manganese palladium platinum oxide (MnPdPtO6) (P-31c, #163), FM state
functional: r2SCAN
maximum local spin moment: 2.884 μ_B

C14H24N2NiO15P4 (C2/c, #15), at 1 GPa
functional: M08-SO
maximum local spin moment: 1.732 μ_B

LaFeO3 (P4mm)
functional: r2SCAN0
maximum local spin moment: 4.159 μ_B
median photon energy hν for optical transitions: 10.38 eV
experiment: LaFeO3 (Pnma): ordered moment = 4.6 μB (for Fe)

iron antimonate (I41md, #109), (001) biaxial strain, ε = -1.2%
functional: PBEsol
remark: doubtful: the result may have an error that comes from the set-up or the analysis
maximum local spin moment: 3.622 μ_B

HoSCl (Pmmn, #59), -0.75% [001] uniaxial strain
functional: HSE06+D3(BJ)
maximum local spin moment: 3.938 μ_B

barium iridium oxide (Ba3IrO6) (C2/m, #12), (010) biaxial strain, ε = +1.2%
functional: r2SCAN
remark: doubtful: two programs disagree under PBEsol
maximum local spin moment: 1.652 μ_B
total energy per atom referenced to zero strain: 2.011 meV per atom

TlAgMnSnBr6 (R3, #146)
functional: PBEsol+SOC
maximum local spin moment: 4.364 μ_B
largest magnitude of the atomic orbital moment μL: 0.013 μ_B

indium manganese zinc fluoride (In2MnZnF6) (Fm-3m, #225), -3% [110] uniaxial strain
functional: HSEsol
maximum local spin moment: 4.428 μ_B

Ce2GeBr2 (P-3m1, #164)
functional: HSE06+D3(BJ)
maximum local spin moment: 0.979 μ_B

OsTlCl6 (R-3m)
functional: LDA
maximum local spin moment: 1.504 μ_B

thallium iron chloride (TlFeCl6) (R-3, #148)
functional: LDA
maximum local spin moment: 3.568 μ_B

tetragonal spinel ZnV2O4, (100) biaxial strain, ε = +3%
functional: HSE06
maximum local spin moment: 1.832 μ_B
experiment: unstrained ZnV2O4 (I41/amd): ordered moment = 0.65 μB (for V, 1.8 K, neutron powder diffraction)